orthorhombic Hf2PbGeO8 [Cmmm, orthorhombic] by r2SCAN → calculated band gap 1.47 eV
monoclinic Mo2SSeTe2 [Pm, monoclinic] by HSE06 → calculated band gap 0.00 eV
orthorhombic VSi [Pnma, orthorhombic] by PBEsol+DMFT → largest persistent d-electron local moment in the paramagnet 0.367 Bohr magnetons, largest instantaneous d-shell magnetic moment 1.902 Bohr magnetons, quasiparticle mass enhancement 1.385
hexagonal MoN [P63/mmc, hexagonal], +1% uniaxial strain along [0001] by MACE-MPA-0 (machine-learned potential) → volume 10.0 A^3/atom; vs lab value: unstrained MoN (P63mc): volume 10.01 Å³/atom (diffraction)